Within HSE06@PBE, InAlO3 (indium aluminum oxide) (R3c, #161) (ε_biax = +1.5% in the (0001) plane) is found to have a theoretical lowest direct band-gap energy E_dir of 3.860 eV.

w-boron nitride (uniaxial strain ∥ [1-100]: -1%) was studied in PBEsol, where its theoretical lowest direct band-gap energy E_dir equals 8.298 eV. Experiment gives BN (hexagonal (layered), P63/mmc) a smallest direct gap of 6.42 eV (film, 300 K, photocurrent excitation spectroscopy).

ScLuAl2O6 (scandium lutetium aluminum oxide) (P-3m1, #164) (shear strain of +2.25% between the [0001] and [1-100] directions) was studied in PBE, where its theoretical lowest direct band-gap energy E_dir equals 4.245 eV.

Within SCAN, a 2D sheet of ZrPtS4 (zirconium platinum sulfide) (uniaxial ε = +1.6% along the shortest lattice translation) is found to have a theoretical lowest direct band-gap energy E_dir of 1.395 eV.